First-principles data

Crystal & Space group & Case & Theory & Remark & Result & measured \\
\hline
gamma-ZrH & P42/mmc & - & PBEsol & without LO-TO splitting & top zone-centre optical mode 1350 1/cm & - \\
BN & P-6m2 & ε_biax = +3% in the (0001) plane & LDA & doubtful & electron effective mass 0.82 m0 & - \\
4H-C & - & - & GW (G0W0 from PBE) & - & calculated energy gap 5.8 eV & C (diamond, Fd-3m): band gap = 5.45 eV (298 K) \\
θ-TaN & P-6m2 & -2% biaxial strain in the (0001) plane & MACE-MPA-0 (machine-learned potential) & without LO-TO splitting & top zone-centre optical mode 487 1/cm & - \\
PdSn & Pnma & (100) biaxial strain, ε_∥ = +2%, ε_⊥ = 0 & r2SCAN & doubtful & E(ε) − E(0) 10.02 meV per atom & - \\
Ni3Sb2PBr & C2 & [100] axis strained uniaxially by +0.75% & PBEsol & - & electronic DOS in a window of about ±0.4 eV centered on the Fermi energy 0.522 states/eV per atom & - \\
BaMnSb2 & I4/mmm & [001] axis strained uniaxially by -1.5% & PBEsol & - & mean atomic volume 29 A^3/atom & unstrained BaMnSb2 (I4/mmm): volume = 31.22 Å³/atom (diffraction) \\
MgZnO2 & I-42d & +0.5% biaxial strain in the (100) plane & HSE06@PBE & - & calculated energy gap 3.8 eV & Mg0.5Zn0.5O (alloy): band gap = 4.5 eV (film) \\